L12-ordered Fe₃Pt, -3% biaxial strain in the (111) plane
functional: r²SCAN
DOS within ~0.2 eV of EF: 0.737 states/eV per atom
mean carrier speed at the Fermi energy: 3.707 10⁵ m/s
spin polarization P close to the Fermi level: -67.20 %
largest single-site spin moment (m_max): 3.042 μB
energy difference ΔE with respect to the unstrained lattice: 11.97 meV/atom
direction-averaged in-plane stress σip (positive for tension): -8.249 GPa
experimental value: unstrained Fe3Pt (Cu3Au type, Pm-3m): ordered moment = 2.7 μB (for Fe, 4.2 K, atomically ordered)

tetragonal ZrMoSi₆ (zirconium molybdenum silicide) (P4/mmm)
functional: r²SCAN
formation enthalpy: 0.1 eV atom⁻¹

rhombohedral Zr-W-V compound Zr₂WV₃ (R3̄m), on the lattice of Zr2WMo3
functional: HSE06
computed electronic band gap: 0.0 eV

Mn3Pt (Pm-3m), +3% biaxial strain in the (110) plane, other dimensions held
functional: HSE06
total magnetic moment per atom: 3.0 μB/atom

orthorhombic rhodium monophosphide (Cmcm)
functional: PBEsol
DOS within ~0.2 eV of EF: 0.565 states/eV per atom
mean carrier speed at the Fermi energy: 3.757 10⁵ m/s
direction-averaged ωp: 4.264 eV
bulk resistivity × MFP, directional mean: 13.42 10⁻¹⁶ Ω m²

cubic NaAgSe (sodium silver selenide) (F4̄3m)
functional: HSE06
calculated density: 4.999 g/cm³
mean nearest-neighbor separation: 2.829 Å
a-axis lattice constant: 6.533 Å
average distance from the Ag site to its 4 nearest neighbors: 2.829 Å

rhombohedral vanadium diboride (R3̄m)
functional: r2SCAN-L
V/N: 8 Å³ per atom
experimental value: VB2 (P6/mmm): volume = 7.82 Å³/atom (diffraction)

orthorhombic Na₂Li₄PSb (Pmm2)
functional: PBEsol+D4
remark: doubtful: it relaxed to a cell whose proportions differ from the given one's by over 8%
static εr: 14

rhombohedral La-In-Ga compound La₄In₃Ga (R3̄m)
functional: r²SCAN
lowest optical phonon frequency at Γ (imaginary shown as negative): 51.32 1/cm

monoclinic Ba₂Ag₅LaSe₅S (Cm), -1% biaxial strain in the (010) plane
functional: r²SCAN
remark: without LO-TO splitting
highest phonon wavenumber at q = 0 (without LO–TO splitting): 231 1/cm

rhombohedral Ta-W compound Ta₄W (R3̄m), -3% uniaxial strain along [11-20]
functional: PBEsol
V/N: 17 Å³ per atom

tetragonal YGaO₂Se (P4mm)
functional: r²SCAN
V/N: 16 Å³ per atom